DFT results

In the lab, LiI (Fm-3m) shows a volume of 27.00 Å³/atom (diffraction). rVV10 predicts that lithium iodide (LiI) (P-3m1) has an average volume per atom of 31.9 A^3/atom. PBEsol predicts that MoPd2 (Immm) has an average volume per atom of 14.5 A^3/atom. PET-OMat-S (machine-learned potential) gives Sc2CoAg (P4/mmm) (remark: doubtful: it relaxed to a cell whose proportions differ from the given one's by over 8%) an average volume per atom of 17.9 A^3/atom. N12 gives InGa2P3 (P63mc) an average volume per atom of 21.5 A^3/atom. TM gives BaAg2SnS2Se2 (C2) ((001) plane strained biaxially by +1%) an average volume per atom of 26.2 A^3/atom. r²SCAN predicts that Ga2AlN3 (P3m1) (at 20 GPa) has an average volume per atom of 10.2 A^3/atom. PBEsol predicts that Zr6NiGa2 (P-62m) (at 6 gigapascals) has an average volume per atom of 18.4 A^3/atom. HSE06 gives Zn3STe2 (C222) an average volume per atom of 23.3 A^3/atom. PBEsol+D3(BJ) predicts that LaLiO2 (R-3m) has an average volume per atom of 17.4 A^3/atom. When unstrained GdPd2In (Fm-3m) is measured, the volume is 19.27 Å³/atom (diffraction). PBEsol gives L21 GdPd2In ((001) plane strained biaxially by +2%) an average volume per atom of 19.3 A^3/atom. MS0 predicts that Cd2TaAlB8 (P6/mmm) has an average volume per atom of 10.4 A^3/atom. r2SCAN+D3(BJ) predicts that MgGa2SiN4 (I-42m) has an average volume per atom of 10.8 A^3/atom. PBEsol predicts that MgCd2ZnS4 (R3m) has an average volume per atom of 22.8 A^3/atom. r²SCAN predicts that Al2B2PAs3 (Cm) has an average volume per atom of 17.5 A^3/atom. r²SCAN gives Sc3Ni2Zn (P4/mmm) an average volume per atom of 16.5 A^3/atom. Experimentally, unstrained MgGeO3 (C2/c) has a volume of 10.88 Å³/atom (293 K, diffraction). r2SCAN+D3(BJ)-ATM predicts that CaIrO3-type magnesium metagermanate (+2.25% uniaxial strain parallel to [010]) has an average volume per atom of 9.2 A^3/atom. SG4 predicts that cubic perovskite CsYbCl3 (+1.6% uniaxial strain parallel to [110]) has an average volume per atom of 30.3 A^3/atom. mBEEF predicts that La2AuGe (Fm-3m) has an average volume per atom of 26.4 A^3/atom. r2SCAN+D3(BJ)-ATM gives LaPdGeC (P4/nmm) an average volume per atom of 18.3 A^3/atom. PET-OMAD-S (machine-learned potential) gives InAlBSb3 (Pmn21) an average volume per atom of 26.3 A^3/atom. r²SCAN predicts that KNa2LaI6 (R3) ((0001) plane strained biaxially by +1%) has an average volume per atom of 44.0 A^3/atom. HSE06 predicts that La6Cu2SiGeSe14 (P3) has an average volume per atom of 25.7 A^3/atom. optPBE-vdW predicts that Pt2B (P63/mmc) has an average volume per atom of 13.2 A^3/atom. r²SCAN predicts that Ba2MgSeO6 (Fm-3m) has an average volume per atom of 12.6 A^3/atom.